First-principles data

DFT (PBE) predicts that ScNi₂ (space group Fd3̄m) (+0.5% (001) biaxial strain) has a density of states within about 0.2 eV of the Fermi energy of 0.782 states/eV per atom, a strain energy of 0.406 meV per atom and an average of the two in-plane principal stresses (tension taken as positive) of 0.934 GPa.
WC gives SnPS₃ (space group P2₁/c) (-0.75% (001) biaxial strain) a calculated smallest direct gap of 1.785 eV.
DFT (PBEsol) predicts that Li₄CaN₂ (space group I4₁/amd) (+2.4% (001) biaxial strain) has a perpendicular strain ε⊥ along the (001) normal of -1.109 %.
r2SCAN meta-GGA predicts that CdHgZn2S4 (space group Cm) (-3.6% biaxial strain in the (010) plane) has a hole eff. mass (directional harmonic avg.) of 0.422 mₑ, a strain energy of 18.60 meV per atom and an average of the two in-plane principal stresses (tension taken as positive) of -3.391 GPa.
DFT (PBE) predicts that LaRu3Si2 (space group P6/mmm) (remark: doubtful: it includes the strain energy of another functional's geometry) has a formation energy per atom of -0.60 eV per atom.
DFT-LDA gives TaMoS₂Se₂ (space group P3m1) (-1.5% (0001) biaxial strain) a density of states within about 0.2 eV of the Fermi energy of 0.437 states/eV per atom.
PET-MAD-S 1.6 (machine-learned potential) gives Zr₄CAs₄ (space group I4/mmm) (+4.5% (001) biaxial strain) a strain energy of 48.00 meV per atom and an average of the two in-plane principal stresses (tension taken as positive) of 6.401 GPa.
PBE+D3(BJ) gives TaWSe₄ (space group P6̄m2) a density of states within about 0.2 eV of the Fermi energy of 0.431 states/eV per atom.
DFT (PBEsol) gives LiAuCu (space group Imma) a calculated band-gap energy of 0.00 eV.
DFT (PBE) gives MoPb₂ (space group P6₂22) (remark: without LO-TO splitting) a highest phonon wavenumber at q = 0 (without LO–TO splitting) of 150 cm-1.
PBE+U predicts that GdAu4Al8Si (space group I4/mmm) has an average volume per atom of 18.7 Å3/atom.
DFT (PBEsol) gives Ba₂PCl (space group R3̄m) ([112̄0] axis strained uniaxially by +0.8%) (remark: doubtful) an εs of 17.0.
MACE-MPA-0 (machine-learned potential) predicts that Ca₂ZrPbO₆ (space group Fm3̄m) (remark: without LO-TO splitting) has a highest phonon wavenumber at q = 0 (without LO–TO splitting) of 795 cm-1.
DFT (PBE) predicts that MnFe₃ (space group C2/m) (+2% (001) biaxial strain) (remark: doubtful) has a distance from Fe to its farthest first-shell neighbor of 2.567 Å and a perpendicular strain ε⊥ along the (001) normal of -1.011 %.
HSE06@PBE predicts that a nanosheet of ZrSSe (under an in-plane biaxial strain of +3%) (remark: doubtful) has an E_vac − E_VBM of 6.56 eV.
PET-OMAD-S (machine-learned potential) gives cubic BTO (space group Pm3̄m) ([110] axis strained uniaxially by +1%) an average volume per atom of 12.6 Å3/atom. Experiment gives unstrained BaTiO3 (Pm-3m) a volume of 12.89 Å³/atom (diffraction).
PBE+D3(BJ) gives BiNbBr₈ (space group C2/m) (ε_biax = +1.5% in the (001) plane, all other strains zero) an average nearest-neighbour interatomic distance of 2.604 Å, a minimum distance from Bi to its nearest neighbors of 2.756 Å and a distance from Bi to its farthest first-shell neighbor of 2.933 Å.
r2SCAN meta-GGA predicts that Ta₂NbV₃N₆ (space group P6̄) (+1% (0001) biaxial strain) has a lattice parameter along the a axis of 5.119 Å, a cell parameter along the c axis of 5.636 Å, a ρ of 8.980 g/cc, an average nearest-neighbour interatomic distance of 1.994 Å, a minimum distance from Ta to its nearest neighbors of 2.136 Å and a distance from Ta to its farthest first-shell neighbor of 2.143 Å.
PET-OMat-S (machine-learned potential) predicts that Nb₄CrN₅ (space group R3̄m) has an average volume per atom of 10.6 Å3/atom.
DFT-LDA predicts that WP (tungsten phosphide) (space group P6̄m2) has an average volume per atom of 14.0 Å3/atom. When WP (Pnma) is measured, the volume is 14.39 Å³/atom (diffraction).
PET-MAD-S 1.6+D3(BJ) (machine-learned potential) gives thiospinel ZnCo₂S₄ (+3% uniaxial deformation along [001], cell otherwise fixed) a strain energy of 7.445 meV per atom and a σ (uniaxial, tension positive) of 5.098 GPa.
WC predicts that Pb2SSe (space group P4/mmm) (remark: without LO-TO splitting) has a highest phonon wavenumber at q = 0 (without LO–TO splitting) of 113 cm-1.
HSE06@PBE gives a nanosheet of HgI₂ (mercury(II) iodide) a calculated smallest direct gap of 2.823 eV.
PW91 gives VCr₃B₃C (space group Amm2) (-0.8% (001) biaxial strain) a density of states within about 0.2 eV of the Fermi energy of 0.649 states/eV per atom.